compound	space group	system	experimental value	functional	remark	result
ZrFe4Pd	F-43m	-	-	MACE-MPA-0 (machine-learned potential)	-	speed of sound (longitudinal, polycrystalline) 6.031 km s⁻¹; polycrystalline shear wave velocity 3.173 km s⁻¹; Debye temperature (elastic) 438.5 K
Ca₃MgTe₄	Pm3̄m	-	-	PBEsol	-	conduction-band effective mass 0.11 m₀
Li₄ZnAs₂	R3̄m	-	-	PBEsol	-	lowest Γ-point phonon frequency excluding acoustic modes (imaginary reported as negative) 26.51 cm⁻¹; mean high-frequency relative permittivity 7.053; directionally averaged lattice thermal conductivity κL at 300 K 3.901 W m-1 K-1; phonon thermal conductivity κph in the plane normal to c at 300 K 4.305 W m-1 K-1; lattice thermal conductivity κL along c at 300 K 3.092 W m-1 K-1; average lattice thermal conductivity of the isotopically pure crystal at 300 K 3.949 W m-1 K-1
VMn₃In₂C₂	P3m1	-	-	LDA	doubtful: it includes the strain energy of another functional's geometry	ΔEf -0.05 eV atom⁻¹
HfTi2C	Cmmm	-	-	BEEF-vdW	-	electronic DOS in a window of about ±0.2 eV centered on the Fermi energy 0.817 states/eV per atom; average Fermi velocity 2.778 10⁵ m/s
TeS2	C2	-	-	LDA	-	calculated VBM–CBM gap 1.03 eV
ReFeNi	P3m1	-	-	PBEsol	not the ground state	magnetic moment 0.62 μB per atom
Zr3TaSi4	Pm	-	-	r2SCAN	-	V/N 16.9 Å^3/atom
VNbMoP3	R3	-	-	HSE06	-	calculated VBM–CBM gap 0.00 eV
ZnIn₄N₄S	R3m	+2% biaxial strain in (0001), no Poisson relaxation	-	r2SCAN+SOC	-	strain energy per atom 11.81 meV/atom; mean in-plane normal stress in the tension-positive convention 5.562 GPa
Ag₂Ga₂GeO₆	C2/m	-	-	MACE-MPA-0+D3(BJ) (machine-learned potential)	-	G_Hill 37.44 GPa; VRH-averaged elastic modulus E 101.0 GPa; maximum zone-centre phonon frequency ω_max of the modelled cell 630.8 cm⁻¹; polycrystalline Poisson's ratio ν (Hill average) 0.349; speed of sound (longitudinal, polycrystalline) 5.147 km s⁻¹; polycrystalline shear wave velocity 2.482 km s⁻¹
ordered Ba₀.₅Sr₀.₅In	P4/mmm	-	-	r2SCAN	-	ΔEf -0.54 eV atom⁻¹
HgSc₂Se₄	P4̄2m	keeping the HgGa₂Se₄ lattice	-	r2SCAN	without LO-TO splitting	highest optical phonon frequency at Γ 323 cm⁻¹
BaSr₂Pb₃Se₅S	P1	-	-	PBEsol	-	V/N 29.6 Å^3/atom
SrAg₂Se₂	R3̄m	-	-	r2SCAN	-	V/N 24.1 Å^3/atom
Mo2Co	I4/mcm	-	-	PET-OMat-S (machine-learned potential)	without LO-TO splitting	highest optical phonon frequency at Γ 341 cm⁻¹
Al₂Se₂S	Cm	-	-	PBEsol+D3	doubtful: it includes the strain energy of another functional's geometry	ΔE_mix vs. P3m1 Al₂Se₃ and P3m1 Al₂S₃ 5.808 meV/atom
AlB₂N₃	Cm	-1% [100] uniaxial strain	-	SCAN+rVV10	-	V/N 8.5 Å^3/atom
B-Ta2O5	C2/c	-	Ta2O5 (phase not stated): formation enthalpy -488.8 kcal/mol (298 K, combustion calorimetry)	AM05	doubtful: it includes the strain energy of another functional's geometry	ΔEf -2.90 eV atom⁻¹
magnesium boron nitride	P4/mmm	-	Mg3BN3 (P63/mmc): volume 12.46 Å³/atom (diffraction)	r2SCANh	-	V/N 10.6 Å^3/atom
ReTiMoS6	P3m1	-	-	r2SCAN+D3(BJ)	without LO-TO splitting	highest optical phonon frequency at Γ 460 cm⁻¹
SrTlB2O6	R-3	-	-	MACE-MPA-0 (machine-learned potential)	-	bulk elastic modulus 72 GPa
V3B2	P4/mbm	-	band gap 0 eV (metallic, no gap)	r2SCAN+SOC	-	calculated VBM–CBM gap 0.00 eV
Ir₄Cu₃	R3	P = 10 GPa	-	PBEsol	-	electronic DOS in a window of about ±0.2 eV centered on the Fermi energy 0.921 states/eV per atom
zinc telluride	P3̄m1	-	ZnTe (F-43m): thermal conductivity 0.18 W/(cm K), or 18 W/(m K) (300 K, lattice part), thermal conductivity 18 W/(m K) (300 K); ZnTe (cubic, F-43m): thermal conductivity 0.18 W/(cm K) (300 K)	r2SCAN+D3(BJ)	-	directionally averaged lattice thermal conductivity κL at 300 K 5.588 W m-1 K-1; phonon thermal conductivity κph in the plane normal to c at 300 K 7.768 W m-1 K-1; lattice thermal conductivity κL along c at 300 K 1.227 W m-1 K-1; average lattice thermal conductivity of the isotopically pure crystal at 300 K 5.688 W m-1 K-1
Hg4SSeTe2	P3m1	-	-	PBEsol	-	V/N 30.7 Å^3/atom
HgAl4As4Se	R3m	-	-	PBEsol	-	V/N 23.8 Å^3/atom
Hf₃MoC₄	Pmmm	-	-	PBEsol	without LO-TO splitting	highest optical phonon frequency at Γ 685 cm⁻¹
HfTa₃Rh₄	Cm	+1.6% biaxial strain in (001), no Poisson relaxation	-	PBEsol	without LO-TO splitting	highest optical phonon frequency at Γ 197 cm⁻¹
Zn3AlO4	I-42m	-	-	r2SCAN	-	V/N 11.8 Å^3/atom
ZrTiPt2Si2	P-4m2	-2.4% biaxial strain in the (100) plane	-	MACE-MPA-0+D3(BJ) (machine-learned potential)	-	V/N 17.2 Å^3/atom
GaAl2PAs2	I-4m2	-	-	PET-MAD-S 1.6 (machine-learned potential)	-	lowest Γ-point phonon frequency excluding acoustic modes (imaginary reported as negative) 87.97 cm⁻¹; directionally averaged lattice thermal conductivity κL at 300 K 34.51 W m-1 K-1; phonon thermal conductivity κph in the plane normal to c at 300 K 39.05 W m-1 K-1; average lattice thermal conductivity of the isotopically pure crystal at 300 K 35.01 W m-1 K-1